Simulation summary

Compound	Space group	System	lab value	Functional	Volume [Å3/atom]
SiC3	P-4m2	biaxial ε∥ = +3%, (001) plane	-	GFN1-xTB (tight binding)	8.5
hexagonal InN	-	+1.5% strain applied along the [1-100] axis	unstrained InN (P63mc): volume = 15.39 Å³/atom (diffraction)	LAK	16.3
beta-FeB	Pnma	-0.8% biaxial strain in the (001) plane	unstrained FeB (Pnma): volume = 8.23 Å³/atom (300 K, diffraction)	DFT (PBEsol)	7.7
AgInCuSn	Pm	-	-	PET-MAD-S 1.6 (machine-learned potential)	20.2
Mo	Im-3m	-	volume = 15.59 Å³/atom (diffraction)	DFT (LDA)	15.1
ε-ZrH2	I4/mmm	-	volume = 9.13 Å³/atom (diffraction)	DFT (PBEsol)	8.9
ordered W0.5Mo0.5S1.5Se0.5	P3m1	biaxial ε∥ = -1.6%, (0001) plane	-	PBE+D3(BJ)	17.4
CeNi5	P6/mmm	initially Imm2, under a pressure of 12 GPa	CeNi5 (P6/mmm) at ambient pressure: volume = 13.72 Å³/atom (diffraction)	MACE-MPA-0 (machine-learned potential)	12.9
Ta4VN5	P-6m2	-	-	DFT (r2SCAN)	10.4
La2BiFeO6	P-6m2	-	-	RPBE	17.0
Au3SnSb	P2/m	-	-	DFT (LDA)	22.2
TaVO5	Cm	-	TaVO5 (Pnma): volume = 16.19 Å³/atom (diffraction)	DFT (PBE)	13.2
InAl3N3As	P3m1	-	-	DFT (PBE)	14.6
In2Al2PAs3	Cm	-2.4% uniaxial strain along [010]	-	DFT (PBEsol)	24.4
TiSiO4	Cmmm	-	-	DFT (LDA)	8.9
Bi2In4SeTe8	Cm	-	-	PET-OMat-S+D3(BJ) (machine-learned potential)	30.7
HfTaTi2Si4	Pmmm	12 GPa	-	PET-OMat-S (machine-learned potential)	14.6
Ag5HgSbO6	P-31c	-	-	DFT (PBE)	15.1
ordered ZnSe0.5Te0.5	Pm	biaxial ε∥ = -2.25%, (001) plane	-	PET-OMat-S+D3(BJ) (machine-learned potential)	24.6
ZnSiN2	R-3m	-	-	PBE+D3(BJ)	8.6
Ti2CoCu	P4/mmm	-2% strain applied along the [100] axis	-	DFT (PBEsol)	13.2
ordered Ge0.875Si0.125	P3m1	-	-	GFN1-xTB (tight binding)	24.0
YReOs2Si2	Cmmm	6 GPa	-	optB86b-vdW	16.0
TaNbCl8	P422	-	-	PET-OMat-S (machine-learned potential)	32.7
PdTe2	Pa-3	2 GPa	PdTe2 (P-3m1) at ambient pressure: volume = 23.90 Å³/atom (113 K, diffraction)	DFT (PBE)	24.8
Li2Pr2Cr3O10	C2/m	-	-	PBE+U	11.1
TbCo2Ni3	Cmmm	biaxial ε∥ = +1%, (100) plane	-	DFT (PBEsol)	13.1
ordered Mg0.5Zn0.5O	Pm	biaxial ε∥ = -1%, (010) plane	-	DFT (PBE)	12.2
ordered InP0.8As0.2	R3m	-	-	PET-MAD-S 1.6 (machine-learned potential)	26.2
SiGe	P3m1	-0.75% uniaxial strain along [0001]	-	DFT (PBEsol)	21.3
rock-salt HfN	Fm-3m	-	volume = 11.53 Å³/atom (diffraction)	DFT (PBE)	11.7
TaSi5C5Sn	P3m1	-	-	DFT (PBEsol)	12.6